| Crystal | Symmetry | Case | Functional | Calculated energy gap [eV] | expt. |
|---|---|---|---|---|---|
| ScSbSTe2 | - | 2D slab | hybrid DFT (HSE06) | 1.08 | - |
| 4H-Ag | P63/mmc | (10-10) surface, 10.2 Å film | DFT (PBEsol) | 0.00 | bulk Ag (Fm-3m): band gap 0 eV (a metal, no gap) |
| GaInCu2O4 | P-3m1 | (10-10) surface, 13.6 Å thin film | DFT (PBE) | 0.35 | - |
| corundum-type In2O3 | - | (0001) surface, 7.4 Å thin film | PBE0@PBE | 3.56 | bulk In2O3 (corundum (α), R-3c): optical gap 3.7 eV |
| NaSc2AgO4 | C2/m | - | DFT (PBEsol) | 2.28 | - |
| MoSiC2 | P3m1 | - | DFT (PBE) | 0.00 | - |
| Mg2BrCl3 | C2/m | 2D slab, layer count 1 | hybrid DFT (HSE06) | 6.92 | - |
| YScAlN3 | P3m1 | - | hybrid DFT (HSE06) | 1.26 | - |
| GeSiO4 | P21 | (001) surface, 7.0 Å film | HSE06@PBE | 4.89 | - |
| CdYRbAs2 | Cmc21 | - | DFT (PBE) | 0.83 | - |
| In2GaAlSb4 | P3m1 | (11-20) surface, 8.9 Å film | DFT-LDA | 1.03 | - |
| Cu2SrN2 | P2/m | (110) surface, 12.5 Å thin film | DFT (PBE) | 0.00 | - |
| Al2Ga4P3Sb3 | Cm | - | HSE06@PBE | 0.72 | - |
| Sn3Cd2O8 | C2/m | (100) surface, 10.6 Å thin film | SCAN | 2.15 | - |
| zinc-blende SiC | - | (110) surface, d_slab = 9.2 Å, hydrogen termination | HSE06+D3(BJ) | 2.98 | bulk SiC (3C, F-43m): band gap 2.2 eV (298 K) |
| CdGeSe3 | R3m | 2D slab, number of layers: 2 | rVV10 | 0.00 | - |